First-principles data

- Br2 In1 K1 (Pnma, no. 62): r²SCAN+rVV10 density 3.92 g/cm³, energy above competing phases 21 meV/atom, cohesive energy 2.97 eV/atom
- RbTiCl3 (P63/mmc): r2SCAN largest atomic moment 1.36 μB, magnetisation 0.00 T
- B2 Co1 Cr1 (Pnma, no. 62): PBE bulk modulus 244 GPa
- SrZrO3 (Pnma): r2SCAN bulk modulus 160 GPa [experiment: bulk modulus 157 GPa (powder, quoted from McKnight et al. and Knight and Bull)]
- Br5 Fe3 O2 (Cmcm, no. 63): r²SCAN+U+rVV10 largest atomic moment 3.49 μB, magnetisation 0.00 T, lead of parallel spins over the best other order -274.3 meV per magnetic atom
- Ga1 O3 V1 (R3c, no. 161): r²SCAN+U density 5.61 g/cm³
- Al1 Li1 S2 (Pna2₁, no. 33): r²SCAN+rVV10 formation energy -1.47 eV per atom
- Cl4 Cu2 Zn1 (I4̄2m, no. 121): r2SCAN calculated band gap 1.72 eV
- Au1 Ba2 Bi1 (Fm3̄m, no. 225): r²SCAN+rVV10 shear modulus 17 GPa, Young's modulus 45 GPa
- Na2Mo5O16 (Fmm2): r2SCAN calculated least direct gap 2.76 eV
- Co2 F10 Mn3 (C2/m, no. 12): r²SCAN+U volume 12.5 Å³ per atom
- Gd5 Li1 N2 Tl2 (P4/mmm, no. 123): r2SCAN largest atomic moment 6.98 μB, magnetisation 0.00 T, size of the spin polarisation at Fermi level 0.0 %, lead of parallel spins over the best other order -15.7 meV per magnetic atom
- As3 Nb1 Ti2 (P6₃/mmc, no. 194): r2SCAN volume 17.7 Å³ per atom
- wolframite-type GaTaO₄: HSE06 calculated band gap 5.20 eV [experiment: band gap 4.61 eV (powder, diffuse reflectance)]
- Bi1 Cd1 Cl1 S2 (Pnma, no. 62): derived from G₀W₀@HSE06 widening of HSE06's gap by G0W0 0.38 eV
- Au3 C1 O5 (C2/m, no. 12): r²SCAN+rVV10 net magnetic moment 0.00 μB per atom